compound  symmetry  experiment  theory  mean atomic volume [Å³/atom]
Fe1 Mn3 O8  P6_3mc, hexagonal  -  r2SCAN+U  10.3
Mn3 Pt1 Ti4  Pmmm, orthorhombic  -  r2SCAN meta-GGA  13.8
Ge2 In1 La1  P4/mmm, tetragonal  -  r2SCAN meta-GGA  23.5
Cs1 Gd1 O12 P4  P2_1/c, monoclinic  volume = 13.74 Å³/atom (292 K, diffraction)  r2SCAN meta-GGA  13.9
H4 N1 O7 P2 V1  P2_1/c, monoclinic  -  r2SCAN+U  10.0
Ca3Ga2N4  C2/m  -  r2SCAN meta-GGA  14.4
Au5In2Ge  P1  -  r2SCAN meta-GGA  19.7
USbAs  P4/nmm  volume = 24.32 Å³/atom (diffraction)  r2SCAN meta-GGA  24.9
Pr4Mg7Ge6  C2/m  -  r2SCAN meta-GGA  23.2
Al1 Ca3 Zn3  Cmcm, orthorhombic  -  r2SCAN meta-GGA  23.8
Fe2 Ru1 Si1  Pmmm, orthorhombic  -  r2SCAN meta-GGA  12.1
ScNbRuRh  F-43m  -  r2SCAN meta-GGA  16.1
C14H14Br2NbO4  C2/c  -  r2SCAN+rVV10  10.5
Li1 Na1 Se4 Ta2  P-3m1, trigonal  -  r2SCAN meta-GGA  19.1
Co1 Ti5  Cmcm, orthorhombic  -  r2SCAN meta-GGA  15.9
C12H16Cl4N2Pd  C2/m, monoclinic  volume = 11.72 Å³/atom (173 K, diffraction)  r2SCAN+rVV10  11.2